Within HSE06, β-magnesium arsenide is found to have a theoretical lowest direct bandgap of 1.697 eV. Experiment gives Mg3As2 (cubic, Ia-3) a band gap of 2.6 eV.
Within PBEsol, Ba₄TeSe₃ in Pm3̄m, No. 221 is found to have a double refraction (n_e − n_o) of 0.000.
wurtzite beryllium oxide in P6₃mc, No. 186 was studied in HSE06@PBE, where its theoretical bandgap energy equals 9.5 eV. When it is measured, the band gap is 10.6 eV (wurtzite).
Within GW (G0W0 from PBEsol), B₂PSb in P4̄m2, No. 115 (at 2 GPa) is found to have a theoretical bandgap energy of 1.1 eV.
Within PBE+D3, boron phosphide (BP) in Fm3̄m, No. 225 is found to have a formation energy per atom of 0.6 eV/atom. In the lab, BP (cubic, F-43m) shows a formation enthalpy of -115.5 kJ/mol (298 K).
3C-SiC in F-43m was studied in WC, where its electron band mass equals 0.29 m₀. Experimentally, it has an electron mass of 0.31 m_e (zincblende).
antiperovskite Ca₃NGe was studied in PET-OMAD-S (machine-learned potential), where its arithmetic mean of the Voigt and Reuss shear moduli equals 42.66 GPa, its VRH-averaged elastic modulus E equals 103.0 GPa, its elastic stiffness constant C11 equals 120.4 GPa, its elastic stiffness constant C12 equals 27.49 GPa, its elastic stiffness constant C44 equals 40.30 GPa and its VRH Poisson's ratio equals 0.206.
alpha-NaFeO2-type potassium bismuth sulfide was studied in PBE (remark: doubtful), where its m_h* (harmonic average over directions) equals 1.980 m₀.
CdHgTe₂ in P3m1, No. 156 was studied in RPBE, where its mean atomic volume equals 37 A^3/atom.
Within PBEsol, YAlN₂ in P3m1, No. 156 is found to have a Debye characteristic temperature from elastic data of 441.1 K.
α-boron in R3̄m, No. 166 was studied in PBEsol+D3(BJ), where its theoretical bandgap energy equals 1.3 eV. In experiments on B (phase not stated), the band gap is 1.55 eV (298 K).
PtIn2 in Fm-3m was studied in PBEsol, where its mean atomic volume equals 22 A^3/atom. When it is measured, the volume is 21.48 Å³/atom (diffraction).